DFT results

indium gallium aluminum arsenide (In2GaAlAs4) [R3m, No. 160], uniaxial [0001] strain of -2.25% | DFT (LDA) | atomic volume: 25 Å^3/atom
RuIr2Co intermetallic [C2/m, No. 12], under biaxial strain of +1.6% in the (001) plane | DFT-PBE | atomic volume: 14 Å^3/atom
In4P3As [Amm2], -2% uniaxial strain along [001] | DFT-PBEsol | atomic volume: 26 Å^3/atom
WMoSe4 [P-3m1], +4.5% biaxial strain in the (0001) plane | PET-OMAD-S+D3(BJ) (machine-learned potential) | atomic volume: 20 Å^3/atom
cobalt zinc germanide (CoZnGe4) [I4/mcm, No. 140] | DFT-PBE | atomic volume: 16 Å^3/atom
CsCl-type YRh | DFT-PBEsol | atomic volume: 19 Å^3/atom; vs measured: volume = 19.77 Å³/atom (diffraction)
WMo3N4 [C2/m] | PET-OMat-S (machine-learned potential) | atomic volume: 10 Å^3/atom
Ga3PAs2 [Imm2], -2.25% uniaxial strain along [001] | PET-OMAD-S (machine-learned potential) | atomic volume: 22 Å^3/atom
SiO2 [I41/amd], +1.5% biaxial strain in the (100) plane | non-SCC DFTB (tight binding) | atomic volume: 8 Å^3/atom; vs measured: unstrained SiO2 (P3221): volume = 12.58 Å³/atom (298 K, diffraction)
V3Mn3Sn2 intermetallic [Pm, No. 6], uniaxial [010] strain of -1% | MACE-MPA-0 (machine-learned potential) | atomic volume: 15 Å^3/atom
half-Heusler HfPtGe [F-43m] | rSCAN | atomic volume: 19 Å^3/atom
indium aluminum nitride (In3AlN4) [C2/m, No. 12], uniaxial [001] strain of +1% | PET-OMAD-S (machine-learned potential) | atomic volume: 12 Å^3/atom